Benchmark for YCI (C2/m)

Band gap
- calculated, HSE06: 0.00 eV
- calculated, r2SCAN+D4: 0.00 eV
- calculated, LDA: 0.00 eV
- calculated, PBE: 0.00 eV
- calculated, PBEsol: 0.00 eV
- calculated, rev-vdW-DF2: 0.00 eV
- calculated, RPBE: 0.00 eV
- calculated, r²SCAN: 0.00 eV
- calculated, PBE+rVV10L: 0.00 eV
- calculated, optB86b-vdW: 0.00 eV
- calculated, vdW-DF-cx: 0.00 eV
- calculated, r2SCAN+rVV10: 0.00 eV
- calculated, optB88-vdW: 0.00 eV
- calculated, PBE+D3(BJ): 0.00 eV
- experiment: 0 eV (a metal, no gap)

Volume
- calculated, optB86b-vdW: 24.39 Å³/atom
- calculated, rev-vdW-DF2: 24.38 Å³/atom
- calculated, r2SCAN+D4: 24.89 Å³/atom
- calculated, PBE+D3(BJ): 23.83 Å³/atom
- calculated, PBE: 27.23 Å³/atom
- calculated, optB88-vdW: 24.71 Å³/atom
- calculated, r2SCAN+rVV10: 24.55 Å³/atom
- calculated, r2SCAN+D3(BJ): 24.54 Å³/atom
- calculated, PBEsol: 24.2 Å³/atom
- calculated, LDA: 23.12 Å³/atom
- experiment: 24.03 Å³/atom (diffraction)

Bulk modulus
- calculated, r2SCAN+D4: 27 GPa
- calculated, r2SCAN+rVV10: 31 GPa
- calculated, PBEsol: 21 GPa
- experiment: 37 GPa (layered monoclinic C2/m, 300 K, neutron powder diffraction under pressure)